- HZO (HfZrO4) (Pmmn, orthorhombic), (100) surface, film thickness 7.1 Å: BLYP E_vac − E_VBM 5.3 eV
- c-silicon, Si_i⁰ defect, 32-site supercell, all Δμ = 0 relative to the elemental phases: SCC-DFTB (tight binding) formation energy E_f 6.7 eV
- alpha-germanium selenide (Pnma, orthorhombic), ultrathin sheet, 4 layers thick: LDA E_vac − E_VBM 4.5 eV; vs measured: GeSe (orthorhombic (GeS-type, Pnma)): ionisation energy = 5.47 eV (photoemission)
- chalcopyrite AgInSe2 (I-42d), (110) surface, 4.3 Å film: rev-vdW-DF2 calculated E_gap 1.8 eV; vs measured: bulk AgInSe2 (chalcopyrite, I-42d): band gap = 1.2 eV (298 K)
- monoclinic AlGaO3 (C2/m), (100) surface, 10.4 Å film: revPBE (remark: doubtful: it includes the strain energy of another functional's geometry) surface energy per unit area 0.6 J/m2
- nickel tungstate (NiWO4) (P2/c, monoclinic): PBEsol formation enthalpy -1.7 eV/atom; vs measured: formation enthalpy = -1128.8 kJ/mol (monoclinic, 298 K)
- Fe2CoNi5 (Pmmm), neutral Ni vacancy (site 4 of 4), 32-atom cell: r2SCAN density of states N(E) averaged over approximately EF ± 0.4 eV 0.545 states/eV per atom, spin polarisation of the electronic states near the Fermi level -51.40 %, total spin moment per cell 45.21 μB, maximum spin magnetic moment on a single atom 3.160 μB
- LuOBiS2 (P4/nmm, tetragonal), ultrathin sheet, 2 layers thick: r2SCAN+D3(BJ) average distance from each atom to its closest neighbor 2.438 Å, thickness between the outermost atoms 24.93 Å, mean interlayer spacing ⟨d⟩ 13.94 Å
- TaW2Mo (C2/c, monoclinic): r2SCAN+rVV10 (remark: doubtful: it includes the strain energy of another functional's geometry) formation enthalpy -0.1 eV/atom
- cobalt disilicide (CoSi2) (P-3m1, trigonal), (11-20) surface, film thickness 5.6 Å: PBE surface energy per unit area 1.4 J/m2
- Hf4CN3 (Cmmm, orthorhombic): PET-OMAD-S (machine-learned potential) average volume per atom 12 Å³/atom
- SnGeSi10 (Pm, monoclinic): PBE0@PBE calculated E_gap 1.4 eV
- KO3Br (R3m, rhombohedral): PBEsol εs 7; vs measured: static permittivity = 7.3 (295 K, dielectric measurement at 2 MHz)
- In2AsSb (P3m1), neutral Sb-on-In antisite (next to 1 As and 3 Sb), 36-atom cell: r2SCAN (remark: doubtful) total spin moment per cell 0.485 μB, maximum spin magnetic moment on a single atom 0.073 μB
- InGaSeTe (R3m, rhombohedral), ultrathin sheet, 1 layer thick: PBE+D3(BJ) (remark: doubtful) electron affinity χ 4.6 eV
- BiIr2NbS8 (Pmn21, orthorhombic), ultrathin sheet, 1 layer thick: HSE06 calculated E_gap 0.9 eV